{"compound": "rhombohedral AlCr8Nb3", "space_group": "R3m", "method": "r²SCAN", "elastic constant C11 [GPa]": 354, "elastic constant C12 [GPa]": 178, "elastic constant C13 [GPa]": 165, "elastic constant C33 [GPa]": 364, "elastic constant C44 [GPa]": 87.6, "elastic constant C14 [GPa]": -12.2}
{"compound": "monoclinic C3Ta2Ti4Zn3", "space_group": "C2/c", "method": "r²SCAN", "plasma frequency [eV]": 3.06, "v_F,rms [×10⁵ m/s]": 3.41, "interconnect figure of merit ρλ [×10⁻¹⁶ Ω m²]": 18.8, "min. plasma freq. [eV]": 1.97, "maximum Drude plasma frequency [eV]": 3.49, "best-axis ρλ [×10⁻¹⁶ Ω m²]": 14.8}
{"compound": "monoclinic AuBa2Sn", "space_group": "P21/m", "method": "r²SCAN", "principal EFG component V_zz at the Sn site [×10²¹ V/m²]": -13.2, "EFG asymmetry parameter η at the Sn site": 0.13}
{"compound": "tetragonal Ni2PdPtSi2", "space_group": "P4mm", "method": "HSE06", "computed band gap [eV]": 0.0}
{"compound": "orthorhombic Sc2TeY", "space_group": "Cmcm", "method": "r2SCAN+rVV10", "G [GPa]": 42.3, "E [GPa]": 105, "ν": 0.24, "volumetric mass density [g/cc]": 5.02, "bulk modulus [GPa]": 67.9, "universal elastic anisotropy index": 0.27}
{"compound": "triclinic C13H9ClN4OS", "space_group": "P-1", "method": "HSE06", "computed band gap [eV]": 3.5}
{"compound": "orthorhombic Ba3CaZn3", "space_group": "Cmcm", "method": "r²SCAN", "5p orbital population per Ba atom (occupied states)": 6.0, "DOS-weighted average of E − E_F over occupied Ba 5p states [eV]": -14.28, "3d orbital population per Zn atom (occupied states)": 10, "DOS-weighted average of E − E_F over occupied Zn 3d states [eV]": -7.31}
{"compound": "orthorhombic C2TeY4", "space_group": "Cmcm", "method": "r²SCAN", "density of states at the Fermi level with spin-orbit coupling [per eV per atom]": 0.35}
{"compound": "monoclinic Ir3PdSn4", "space_group": "P2/m", "method": "r²SCAN", "elastic constant C44 [GPa]": 28.2, "elastic constant C55 [GPa]": 89.2, "elastic constant C66 [GPa]": 89.6, "elastic constant C15 [GPa]": 2.2, "elastic constant C25 [GPa]": -0.2, "elastic constant C35 [GPa]": 2.7}
{"compound": "HfRuPtCu", "space_group": "Pmmm", "method": "r²SCAN", "DOS at E_F [per eV per atom]": 0.76}
{"compound": "EuNi2Cu3", "space_group": "P6/mmm", "method": "r²SCAN", "wavelength at the reflectance minimum [nm]": 520, "minimum reflectance of the dip [%]": 52}
{"compound": "Ta8Tc", "space_group": "I4/mmm", "method": "r²SCAN", "enthalpy of formation [eV atom⁻¹]": -0.1}
{"compound": "Co17Ni12", "space_group": "I-43m", "method": "r2SCAN with spin–orbit coupling", "spin magnetization μ₀M [T]": 1.49}
{"compound": "CoPt12Ga3", "space_group": "P4/mmm", "method": "r²SCAN", "principal EFG component V_zz at the Co site [×10²¹ V/m²]": -3.63, "EFG asymmetry parameter η at the Co site": 0.00, "Co quadrupolar coupling magnitude [MHz]": 36.8, "highest zero-field quadrupole resonance frequency of the Co nuclei [MHz]": 7.89}
{"compound": "hexagonal strontium metaantimonate", "space_group": "P63/mcm", "method": "r²SCAN", "computed minimum direct band gap [eV]": 3.98, "computed band-gap energy (incl. SOC) [eV]": 3.62, "measured": "SrSb2O6 (P-31m): band gap 5.0 eV (powder, optical)"}
{"compound": "monoclinic GeNpO5Rb", "space_group": "C2/c", "method": "r²SCAN", "V/N [Å^3/atom]": 16}
{"compound": "orthorhombic Br2ClInSn", "space_group": "Imm2", "method": "r2SCAN+rVV10", "Cl quadrupolar coupling magnitude [MHz]": 23.9, "highest zero-field quadrupole resonance frequency of the Cl nuclei [MHz]": 13.0}
{"compound": "MgZn2-type KPb2", "method": "r²SCAN", "principal EFG component V_zz at the K site [×10²¹ V/m²]": -0.02}
{"compound": "La3Pd2Pt2Ge4", "space_group": "Immm", "method": "r²SCAN", "Pd–Ge nearest-neighbor distance [Å]": 2.49, "Pt–Ge nearest-neighbor distance [Å]": 2.50, "La–Pd nearest-neighbor distance [Å]": 3.24, "La–Ge nearest-neighbor distance [Å]": 3.27}
{"compound": "Ca3Sc2Ge3O12", "space_group": "Ia-3d", "method": "r²SCAN", "3d orbital population per Sc atom (occupied states)": 1.2, "barycentre of the filled part of the Sc 3d band referenced to the valence band edge E_v [eV]": -2.34, "4s orbital population per Ge atom (occupied states)": 0.5, "barycentre of the filled part of the Ge 4s band referenced to the valence band edge E_v [eV]": -6.33, "4p orbital population per Ge atom (occupied states)": 1.0, "barycentre of the filled part of the Ge 4p band referenced to the valence band edge E_v [eV]": -3.51}
{"compound": "orthorhombic Cu2SnZr2", "space_group": "Cmmm", "method": "r²SCAN", "⟨ε_2^inter⟩ (800–2500 nm)": 30}
{"compound": "orthorhombic AuKTe3U", "space_group": "Cmcm", "method": "r2SCAN+rVV10", "energy offset ΔE to the next same-spin valence band [eV]": 0.00}
{"compound": "trigonal NiO6PdPu", "space_group": "P-31c", "method": "r2SCAN+U", "principal EFG component V_zz at the Ni site [×10²¹ V/m²]": -0.49, "EFG asymmetry parameter η at the Ni site": 0.00, "Ni quadrupolar coupling magnitude [MHz]": 1.92, "highest zero-field quadrupole resonance frequency of the Ni nuclei [MHz]": 0.959, "principal EFG component V_zz at the O site [×10²¹ V/m²]": 10.5, "EFG asymmetry parameter η at the O site": 0.98}
{"compound": "tetragonal CIrLa", "space_group": "P42/mmc", "method": "r²SCAN", "C_abs/V of a small sphere in water (400–700 nm) [μm²/μm³]": 21, "C_abs/V of a small sphere in water (700–1350 nm) [μm²/μm³]": 6.2}
{"compound": "orthorhombic MnSe3SnZr", "space_group": "Cmcm", "method": "HSE06", "computed band gap [eV]": 0.0}
{"compound": "rhombohedral Ir9Sc2Sr", "space_group": "R-3m", "method": "r²SCAN", "interband imaginary permittivity ε″ at 3 eV": 17, "interband imaginary permittivity ε″ at 5 eV": 6.9}
{"compound": "MgAlF5", "space_group": "C2/c", "method": "r²SCAN", "n-type DOS effective mass [m_e]": 0.55, "conduction-band effective DOS at 300 K [per cm³]": 1e+19, "energy separation between the two lowest conduction bands [eV]": 3.67, "m_h [m_e]": 4.1, "valence-band density-of-states effective mass [m_e]": 4.4, "N_V (300 K) [per cm³]": 2.3e+20}
{"compound": "tetragonal InLa2Si2", "space_group": "P4/mbm", "method": "r²SCAN", "reflectance at 450 nm [%]": 48, "reflectance at 550 nm [%]": 56, "reflectance at 633 nm [%]": 55, "reflectance at 650 nm [%]": 54}
{"compound": "HfTi2", "space_group": "Cmcm", "method": "r²SCAN", "orbital-resolved DOS at E_F for Hf 5d (eV⁻¹ per Hf atom)": 0.53, "orbital-resolved DOS at E_F for Ti 3d (eV⁻¹ per Ti atom)": 0.92}
{"compound": "Y3Pt3Zn", "space_group": "Cmcm", "method": "r²SCAN", "unscreened free-carrier plasma energy ħω_p [eV]": 3.38, "lowest principal unscreened plasma frequency [eV]": 2.18, "energy of the lowest-lying plasmon [eV]": 12.75, "plasmonic quality factor −ε_1/ε_2 at 633 nm": 0.49, "solar absorptance of an opaque sample [%]": 40, "fraction of daylight transmitted by a 10-nm-thick film [%]": 36}
{"compound": "LaY2Se3", "space_group": "P-3m1", "method": "r2SCAN+rVV10", "remark": "metallic, and in good metals electrons carry most of the heat", "bulk-to-shear modulus ratio": 2.27, "P-wave velocity V_P [km s⁻¹]": 4.63, "transverse speed of sound [km s⁻¹]": 2.44, "mean acoustic wave velocity [km s⁻¹]": 2.72, "T_Debye [K]": 277, "minimum lattice thermal conductivity [W/m·K]": 0.62}
{"compound": "Li2BaThBr8", "space_group": "P2/m", "method": "r2SCAN+rVV10 shifted to the HSE06 gap", "refractive index in the long-wavelength limit": 1.81, "ε_∞": 3.29, "refractive index at 589 nm": 1.85, "optical anisotropy Δn in the long-wavelength limit": 0.054, "birefringence at a wavelength of 589 nm": 0.062, "Abbe coefficient": 28}